DFT results

* Pt$_{4}$GeSi$_{3}$ (Pm, No. 6), -2.4% uniaxial strain along [100]: DFT (PBE) volume 15.7 Å³/atom
* LaBiTe$_{3}$ (Cmcm, No. 63): DFT (PBE) volume 36.5 Å³/atom
* one-dimensional long-period superstructure PdCu3 (P4/mmm): MACE-MPA-0 (machine-learned potential) volume 12.9 Å³/atom; vs experiment: PdCu3 (P4mm): volume 12.61 Å³/atom (diffraction)
* AgAlCl$_{4}$ (P$\bar{4}$2c, No. 112): DFT (PBEsol) volume 28.8 Å³/atom
* CsYF$_{4}$ (R$\bar{3}$m, No. 166): DFT (PBE) volume 19.0 Å³/atom
* PdNi (R$\bar{3}$m, No. 166): DFT (PBEsol) volume 12.7 Å³/atom
* calcite-type FeBO3 (R-3c): DFT (r2SCAN) (remark: not the ground state) volume 9.0 Å³/atom; vs experiment: volume 8.95 Å³/atom (diffraction)
* NaFeNb$_{2}$O$_{6}$ (P4/mmm, No. 123), at 2.5 GPa: PET-OMat-S (machine-learned potential) volume 12.7 Å³/atom
* wurtzite ZnSe (P6$_{3}$mc, No. 186): DFT (r2SCAN) volume 22.6 Å³/atom; vs experiment: volume 22.39 Å³/atom (diffraction)
* PbAg$_{2}$ZrTe$_{4}$ (Cmm2, No. 35): DFT (PBE) volume 37.0 Å³/atom
* HfNb$_{2}$VO$_{8}$ (Cmmm, No. 65): DFT (PBEsol) volume 11.4 Å³/atom
* Li3PS4 (I-42m), at 2.5 GPa: PET-OMAD-S (machine-learned potential) volume 17.9 Å³/atom
* LaCu$_{2}$ (P6/mmm, No. 191): DFT (PBE) volume 20.5 Å³/atom; vs experiment: volume 20.81 Å³/atom (diffraction)
* alpha-Si$_{3}$N$_{4}$: DFT (PBEsol) volume 10.6 Å³/atom; vs experiment: volume 10.49 Å³/atom (diffraction)
* PdAu (R$\bar{3}$m, No. 166): DFT (PBEsol) volume 15.9 Å³/atom
* Li$_{13}$Ge$_{5}$ (P$\bar{3}$m1, No. 164): DFT (PBEsol) volume 14.6 Å³/atom
* Ba2ZrSnO6 (P4/mmm): DFT (PBE) volume 14.9 Å³/atom
* EuMoB2 (Imma): PBE+U volume 16.6 Å³/atom
* B2 IrAl (Pm$\bar{3}$m, No. 221), at 6 GPa: DFT (PBE) volume 13.4 Å³/atom
* MgCdS$_{2}$ (R$\bar{3}$m, No. 166): PET-OMAD-S (machine-learned potential) volume 18.6 Å³/atom
* Ba$_{3}$Ti$_{2}$NbO$_{9}$ (Cmmm, No. 65): RPBE volume 13.8 Å³/atom
* MgHf2O5 (Cmcm), +0.75% uniaxial strain along [001]: DFT (PBEsol) volume 13.1 Å³/atom
* CoNiAu$_{2}$Sn$_{4}$ (C2/m, No. 12), -3% biaxial strain in the (001) plane: WC volume 19.0 Å³/atom
* GeSiCSn (Pmm2, No. 25), at 1.5 GPa: DFT (PBEsol) volume 17.5 Å³/atom
* TaNb$_{2}$VO$_{10}$ (Amm2, No. 38): PET-OMat-S (machine-learned potential) volume 17.0 Å³/atom
* wurtzite HgS (P6$_{3}$mc, No. 186): DFT (PBEsol) volume 25.5 Å³/atom; vs experiment: HgS (F-43m): volume 25.05 Å³/atom (diffraction)
* CaGa$_{2}$Al$_{2}$ (Imm2, No. 44): MACE-MPA-0 (machine-learned potential) volume 20.3 Å³/atom; vs experiment: CaGa2Al2 (I4/mmm): volume 20.16 Å³/atom (diffraction)
* CaSnCuO$_{3}$ (P4mm, No. 99): DFT-LDA volume 14.2 Å³/atom
* TaSi (Fm$\bar{3}$m, No. 225): DFT (PBE) volume 17.1 Å³/atom
* TaNbAs2P2 (Cm), +2% uniaxial strain along [001]: DFT (PBEsol) volume 16.8 Å³/atom
* Co$_{3}$NiCu$_{2}$ (Cm, No. 8), -1% uniaxial strain along [010]: EAM (force field) volume 11.3 Å³/atom
* Hf$_{4}$Ta$_{3}$ (Imm2, No. 44): DFT (PBE) volume 20.7 Å³/atom